r²SCAN run on Mg2GaB2 (space group R-3m, no. 166) finished: B_0 = 95 GPa
r2SCAN+rVV10 run on CuHgI3 (space group C222_1, no. 20) finished: B_0 = 21 GPa
r²SCAN run on Li2MnNi4Ga3 (space group R-3m, no. 166) finished: B_0 = 116 GPa
r²SCAN run on La2Pd2Pb (space group P4/mbm, no. 127) finished: B_0 = 76 GPa
r2SCAN+rVV10 run on In2Se3 (space group I41/amd) finished: B_0 = 48 GPa; vs lab value: In2Se3 (beta' (monoclinic, layered), C2/m): bulk modulus 41.7 GPa (powder, synchrotron XRD in diamond anvil cell)
r²SCAN run on NaIn2AlF6 (space group Fm-3m, no. 225) finished: B_0 = 52 GPa
r²SCAN run on chalcopyrite lithium indium telluride finished: B_0 = 26 GPa
r²SCAN run on Sc2AsS (space group P4/mmm, no. 123) finished: B_0 = 98 GPa
r²SCAN run on Yb2Al4O (space group P-6m2, no. 187) finished: B_0 = 67 GPa
r²SCAN run on Ti2CoNi (space group Fm-3m), no spin finished: B_0 = 184 GPa
r2SCAN+rVV10 run on half-Heusler lithium zinc antimonide finished: B_0 = 49 GPa
PBE run on Gd2InGe2 (space group P4/mbm, no. 127) finished: B_0 = 62 GPa
r2SCAN+rVV10 run on CsAgZrTe3 (space group Cmcm, no. 63) finished: B_0 = 29 GPa
r²SCAN run on ZnW2O6 (space group P4_2/mnm, no. 136) finished: B_0 = 223 GPa
r2SCAN+rVV10 run on Na2O2·2H2O (space group C2/m, no. 12) finished: B_0 = 45 GPa
PBE run on AlBO3 (aluminum orthoborate) (space group C2/c, no. 15) finished: B_0 = 238 GPa; vs lab value: AlBO3 (R-3c): bulk modulus 207.2 GPa (synchrotron powder XRD in a diamond anvil cell at room temperature)
r²SCAN run on Fe3Se5S (space group P2/m, no. 10) finished: B_0 = 128 GPa
r2SCAN+rVV10 run on MgSnF6 (magnesium hexafluorostannate) (space group R-3, no. 148) finished: B_0 = 30 GPa
r²SCAN run on EuMn2Si2 (space group I4/mmm, no. 139) finished: B_0 = 73 GPa
r²SCAN run on ZrHgAs2 (space group P-4m2) finished: B_0 = 61 GPa
r²SCAN run on cubic antiperovskite Sr3SiO (space group Pm-3m), no spin finished: B_0 = 53 GPa
r²SCAN run on CeNiB4 (space group Cmmm) finished: B_0 = 198 GPa
r²SCAN run on Au3In (space group I4/mmm) finished: B_0 = 128 GPa
r²SCAN run on ScAgSn (space group P-62m, no. 189) finished: B_0 = 87 GPa
r²SCAN run on CoB (space group Pnma) finished: B_0 = 326 GPa
r²SCAN run on RbSb(BO3)2 (space group R-3m, no. 166) finished: B_0 = 68 GPa
r²SCAN run on Heusler Ru2MnSi (space group Fm-3m, no. 225) finished: B_0 = 258 GPa
PBE run on CrB-type vanadium monoboride (space group Cmcm, no. 63) finished: B_0 = 273 GPa
r²SCAN run on CaHg2 (space group P6/mmm, no. 191) finished: B_0 = 46 GPa
r²SCAN run on Ba2Rh9Zn2In6 (space group R-3m, no. 166), non-spin-polarized finished: B_0 = 117 GPa
r²SCAN run on LiTiIrPd (space group F-43m) finished: B_0 = 170 GPa
r2SCAN+U run on Pb2HfMoO6 (space group P-1, no. 2) finished: B_0 = 167 GPa